Computed values

- A15 V3Ir, substitutional Au impurity at the Ir site, 1/8 substitution: r2SCAN lattice parameter a 4.767 Å, average distance from the dopant site to its 12 nearest neighbors 2.706 Å, volumetric strain based on volume per atom 0.668 %
- orthorhombic copper germanate (Pmma), substitutional H impurity at the O site (3-fold site), 1/18 substitution: r2SCAN+D3(BJ) (remark: not the ground state) lattice parameter a 8.277 Å, lattice parameter b 2.943 Å, c-axis length 4.801 Å, average distance from the dopant site to its 3 nearest neighbors 1.937 Å, volumetric strain based on volume per atom -0.342 %
- Sr3CoPtO6 (R-3c), substitutional Fe impurity at the Co site, 1/4 substitution: r2SCAN lattice parameter a 9.588 Å, c-axis length 11.25 Å, volumetric strain based on volume per atom 0.219 %
- scheelite-type UGeO4: PBEsol lattice parameter a 5.089 Å, c-axis length 11.00 Å, theoretical density 8.736 g/cm³, average nearest-neighbour interatomic distance 1.873 Å, Ge–neighbour distance averaged over the 4 closest atoms 1.785 Å; vs expt.: a = 5.084, c = 11.226 Å (scheelite)
- Al3B3As4Sb2 (P3m1), substitutional P impurity at the As site (site 2 of 4), 1/12 substitution: r2SCAN lattice parameter a 3.802 Å, c-axis length 19.06 Å, average distance from the dopant site to its 4 nearest neighbors 2.227 Å, volumetric strain based on volume per atom -0.692 %
- In2Al5P2As5 (R3m): r2SCAN lattice parameter a 4.059 Å, c-axis length 69.73 Å
- Zn2Sn2PSb3 (C2), Cu substituting for Zn, 1 in 8: r2SCAN lattice parameter a 13.71 Å, lattice parameter b 6.125 Å, c-axis length 6.103 Å, average distance from the dopant site to its 4 nearest neighbors 2.483 Å, volumetric strain based on volume per atom -1.009 %
- Al2Si2O7 (P21/c): HSE06 lattice parameter a 4.740 Å, lattice parameter b 9.298 Å, c-axis length 5.361 Å, theoretical density 3.216 g/cm³, average nearest-neighbour interatomic distance 1.640 Å, angle between the a and c axes of the conventional cell 103.8 degrees; vs expt.: Al2Si2O7 (metakaolinite): density = 2.6 g/cm³ (298 K)
- orthorhombic calcium hafnate, substitutional N impurity at the O site (next to 2 Ca and 2 Hf), 1/24 substitution: r2SCAN lattice parameter a 5.732 Å, lattice parameter b 8.021 Å, c-axis length 5.554 Å, average distance from the dopant site to its 4 nearest neighbors 2.299 Å, volumetric strain based on volume per atom 0.594 %
- BiSb3Se4Te2, substitutional P impurity at the Te site (next to 1 Bi and 5 Sb) in a sheet, 1/4 substitution: r2SCAN lattice parameter a 4.071 Å, lattice parameter b 7.228 Å, geometric thickness (center to center of the outermost atoms) 7.322 Å, average distance from the dopant site to its 6 nearest neighbors 3.081 Å, areal strain based on area per atom -1.721 %
- double perovskite Ba2MgUO6: PBEsol lattice parameter a 8.344 Å; vs expt.: a = 8.381 Å (experimental value quoted from Galasso)
- ilmenite-type LiNbO3 (R-3), Ir substituting for Li, 1 in 8: r2SCAN lattice parameter a 5.203 Å, c-axis length 14.18 Å, average distance from the dopant site to its 6 nearest neighbors 2.113 Å, volumetric strain based on volume per atom 0.045 %
- monoclinic arsenic tritelluride, substitutional W impurity at the As site (6-fold site), 1/12 substitution: r2SCAN+rVV10 lattice parameter a 14.52 Å, lattice parameter b 4.031 Å, c-axis length 9.994 Å, average distance from the dopant site to its 6 nearest neighbors 2.777 Å, volumetric strain based on volume per atom -0.681 %
- BaMgAg2In (I-4m2): r2SCAN lattice parameter a 4.573 Å, c-axis length 12.72 Å
- Sn6SiO8 (F-43m): HSE06 lattice parameter a 10.38 Å
- Na4Ca2Ge2ICl11 (P1), middle dopant pair: HSE06 lattice parameter a 10.20 Å, lattice parameter b 10.37 Å, c-axis length 10.32 Å, d_min(I–I) 4.201 Å